First-principles data

Task: estimate the DFT-PBEsol result for tetragonal CaAu2Ga8 (I4/mmm, no. 139).
Answer: total magnetic moment per atom 0.00 Bohr magnetons per atom

Task: estimate the DFT-HSE06 result for tetragonal Ag2CoSnS4 (I-4, no. 82).
Answer: computed band gap 1.83 eV

Task: estimate the DFT-HSE06 result for tetragonal ZnS (zinc sulfide) (P4_2/mnm, no. 136) (wavelength: 193).
Answer: refractive index n at 193 nm from the HSE06 band structure 2.74 and double refraction at 193 nm calculated from HSE06 hybrid-functional bands 0.469

Task: estimate the r²SCAN+rVV10 result for Pb4MgSe5 (I4).
Answer: modulus of elasticity in shear 27 GPa and elastic modulus 70 GPa

Task: estimate the DFT-HSE06 result for orthorhombic Cs6TaVTe8 (Pmn2_1, no. 31).
Answer: computed smallest valence-to-conduction band separation at the same k-point 1.92 eV and computed Eg (with SOC) 1.84 eV

Task: estimate the DFT-r2SCAN result for cubic ZrFePo (F-43m, no. 216) (temperature: 300).
Answer: LTC in the direction of easiest heat flow at room temperature from the phonon Boltzmann equation at the r2SCAN level 16.61 W/(m K), directionally averaged lattice thermal conductivity κl at room temperature for a monoisotopic composition (Peierls–Boltzmann equation, r2SCAN) 16.94 W/(m K), 4-phonon to total scattering rate ratio for heat-carrying modes (phonon BTE, r2SCAN, 300 K) 3.3 %, thermal-conductivity-weighted median phonon mean free path at room temperature from r2SCAN BTE calculations 45.8 nm, aa component of the lattice thermal conductivity tensor at room temperature (BTE with r2SCAN force constants) 16.61 W/(m K) and κ_lat,b (300 K, BTE, r2SCAN) 16.61 W/(m K)

Task: estimate the DFT-r2SCAN result for tetragonal Sc3Ni2Os4 (I4_1/amd, no. 141).
Answer: bulk elastic modulus 211 GPa

Task: estimate the r²SCAN+rVV10 result for the (0001) rhombohedral Cu2Be13Te14 surface (R3m, no. 160) (remark: may be polar).
Answer: surface energy σ 0.83 J/m2

Task: estimate the DFT-r2SCAN result for rhombohedral Sc2NS (R-3m, no. 166).
Answer: cell volume per atom 14.3 A^3/atom

Task: estimate the strained cells' levels (r²SCAN, without spin-orbit coupling) result for As2Te2Se (P21/c) (temperature: 600, bands: hse06, carriers: electrons, doping: 19).
Answer: conduction-band deformation potential 1.2 eV

Task: estimate the Boltzmann equation in r²SCAN+U result for tetragonal CrGeMoO6 (P4_2nm, no. 102) (temperature: 300) (remark: without scattering by spins).
Answer: average lattice thermal conductivity at room temperature (r2SCAN+U) 24.9 W/(m K), minimum over directions of the lattice thermal conductivity κl at room temperature from Boltzmann transport using r2SCAN with a Hubbard U correction 24.41 W/(m K) and lattice thermal conductivity anisotropy κ_max/κ_min at room temperature (r2SCAN+U, BTE) 1.05

Task: estimate the DFT-r2SCAN result for tetragonal Ta2W3Si10 (I4/mmm, no. 139).
Answer: total magnetic moment per atom 0.00 Bohr magnetons per atom

Q: What does Boltzmann equation in PET-MAD, on a structure that the potential relaxed and DFT didn't give for orthorhombic NiPdO2 (Pmmm, no. 47) (temperature: 300)?
A: The relative coherence contribution to the lattice thermal conductivity at room temperature (BTE, machine-learned potential) is 0.05 %, the fraction of the scattering of heat-carrying phonons arising from four-phonon (4ph) processes at room temperature in a Boltzmann transport calculation with a machine learning interatomic potential (MLIP) is 5.3 %, the phonon mean-free-path at a normalised accumulated thermal conductivity of 0.5 at room temperature (Peierls–Boltzmann equation, ML interatomic potential) is 175.4 nm, the a-axis lattice thermal conductivity at room temperature (BTE, machine-learned potential) is 127.72 W/(m K), the MLIP-based phonon thermal conductivity in the b direction at room temperature from Boltzmann transport theory is 98.68 W/(m K) and the c-axis lattice thermal conductivity at room temperature from the Boltzmann transport equation with a machine-learned potential is 98.88 W/(m K).

Task: estimate the DFT-r2SCAN result for orthorhombic YNiO3 (yttrium nickelate) (Pbcm, no. 57).
Answer: computed smallest valence-to-conduction band separation at the same k-point 0.51 eV

Q: What does r²SCAN+rVV10 give for tetragonal MgHf9Ga2Sb4 (I-42m, no. 121)?
A: The E_form is -0.57 eV/atom.

Task: estimate the DFT-r2SCAN result for tetragonal ordered Hf0.5Ti0.5O2 (I4_1/a, no. 88).
Answer: E_form -3.54 eV/atom
In experiments on HfTiO4 (orthorhombic alpha-PbO2 type, disordered, Pbcn), the formation enthalpy is -2034 kJ/mol (powder, 298 K, oxide-melt solution calorimetry with tabulated oxide enthalpies).

Q: What does r²SCAN, static, by perturbation theory give for triclinic Cs4Te3SeS2 (P1, no. 1)?
A: The powder-averaged static SHG coefficient is 265.67 pm/V and the maximum co-polarised NLO coefficient d in the static limit is 609.38 pm/V.

Q: What does DFT-r2SCAN give for orthorhombic Sc3BiSb2 (Cmcm, no. 63)?
A: The total magnetic moment per atom is 0.00 Bohr magnetons per atom.

Task: estimate the r²SCAN+rVV10 result for cubic MgSn2S4 (Fd-3m, no. 227).
Answer: modulus of elasticity in shear 8 GPa and elastic modulus 23 GPa

Task: estimate the DFT-HSE06 result for cubic LaY3O6 (Ia-3, no. 206).
Answer: cell volume per atom 15.7 A^3/atom

Q: What does DFT-r2SCAN give for the (111) surface of LiTl2CrF6 (Fm-3m) (remark: may be polar)?
A: The surface energy σ is 0.49 J/m2.

Task: estimate the DFT-r2SCAN result for the (122) surface of Nd2Zn6PbGe2 (Amm2).
Answer: surface energy σ 0.92 J/m2

Q: What does r²SCAN+rVV10 give for SnSb2Te4 (P2/m)?
A: The density ρ is 6.20 g/cm³, the formation energy ΔEcp relative to the most competing phases is 39 meV atom⁻¹, the E_coh is 2.86 eV/atom and the density of states at the Fermi level is 0.02 per eV per atom.
In the lab, SnSb2Te4 (trigonal, R-3m) shows a density of 6.493 g/cm³ (calculated from lattice parameters).

Q: What does Boltzmann equation in PET-MAD, on a structure that the potential relaxed and DFT didn't give for hexagonal KCl (potassium chloride) (P6_3/mmc, no. 194) (temperature: 300)?
A: The mean lattice thermal conductivity κL at room temperature (BTE, machine learning potential) is 2.65 W/(m K), the maximum directional lattice thermal conductivity κ_lat at room temperature (BTE with MLIP force constants) is 3.20 W/(m K), the LTC in the most thermally resistive direction at room temperature from the phonon Boltzmann equation with MLIP force constants is 2.38 W/(m K), the MLIP-based Boltzmann-transport lattice thermal conductivity anisotropy (highest/lowest direction) at room temperature is 1.34, the average isotopically pure lattice thermal conductivity at room temperature (BTE, machine-learning potential) is 2.68 W/(m K) and the average phonon linewidth-to-frequency ratio at room temperature from the Boltzmann transport equation with a machine-learned interatomic potential is 3.92 %.
Experimentally, KCl (Fm-3m) has a thermal conductivity of 6.53 W/(m K) (single crystal, 285 K, artificial crystal).

Q: What does Boltzmann equation in the hybrid HSE06, with B's mass set to 27 give for calcite-type aluminum orthoborate (temperature: 300, grain: 20, mass of: B, mass: 27.0)?
A: The ⟨κl⟩ (300 K, BTE, HSE06, one element assigned a different mass) is 36.47 W/(m K), the maximum directional κ_lat at room temperature from the phonon BTE with HSE06 force constants and an artificial mass for one element is 37.44 W/(m K), the lattice thermal conductivity along the least conductive direction at room temperature (BTE, HSE06, atomic mass of one element changed) is 34.52 W/(m K), the lattice thermal conductivity anisotropy ratio κ_max/κ_min at room temperature (BTE, HSE06, one element's mass changed) is 1.08, the directionally averaged lattice thermal conductivity of the isotopically pure crystal at room temperature from the Boltzmann transport equation using HSE06, with an altered atomic mass for one element is 38.19 W/(m K) and the mean frequency-normalised phonon broadening at room temperature from HSE06 Boltzmann transport with one element's atomic mass artificially changed is 0.63 %.

Task: estimate the Boltzmann equation in PET-MAD, on a structure that the potential relaxed and DFT didn't result for BeAs2 (C2/c) (temperature: 300).
Answer: relative coherence contribution to the lattice thermal conductivity at room temperature (BTE, machine-learned potential) 0.45 %, fraction of the scattering of heat-carrying phonons arising from four-phonon (4ph) processes at room temperature in a Boltzmann transport calculation with a machine learning interatomic potential (MLIP) 6.3 %, phonon mean-free-path at a normalised accumulated thermal conductivity of 0.5 at room temperature (Peierls–Boltzmann equation, ML interatomic potential) 397.3 nm, a-axis lattice thermal conductivity at room temperature (BTE, machine-learned potential) 43.85 W/(m K), MLIP-based phonon thermal conductivity in the b direction at room temperature from Boltzmann transport theory 43.42 W/(m K) and c-axis lattice thermal conductivity at room temperature from the Boltzmann transport equation with a machine-learned potential 36.30 W/(m K)

Task: estimate the r²SCAN, Reuss's bound at 300 K result for Ho5Al4 (P63/mcm).
Answer: r2SCAN-calculated K_Reuss at room temperature 57.6 GPa

Q: What does first-order quasi-harmonic phonons in HSE06 (with r²SCAN's k-mesh correction) give for wurtzite ZnO (P63mc)?
A: The quasi-harmonic atomic volume at room temperature (HSE06) is 12.05 A^3/atom and the absolute ratio of negative- to positive-Grüneisen mode contributions to thermal expansion at room temperature (HSE06) is 18 %.
Measurements on it find a volume of 11.90 Å³/atom (298 K, diffraction).

Q: What does r²SCAN+rVV10 give for the (100) tetragonal Zn4Al2Te5 surface (I4_1/amd, no. 141)?
A: The work function is 3.90 eV.

Task: estimate the DFT-r2SCAN result for a (103) slab of tetragonal Li2O (lithium oxide) (I4_1/amd, no. 141).
Answer: surface energy σ 0.82 J/m2

Task: estimate the DFT-r2SCAN result for the (20-23) hexagonal ordered W0.5Mo0.5B4 surface (P-6m2, no. 187).
Answer: surface energy σ 3.28 J/m2

Q: What does r²SCAN+rVV10 give for tetragonal ZnCN2 (zinc cyanamide) (P4_2/mmc, no. 131)?
A: The E_form is -0.12 eV/atom.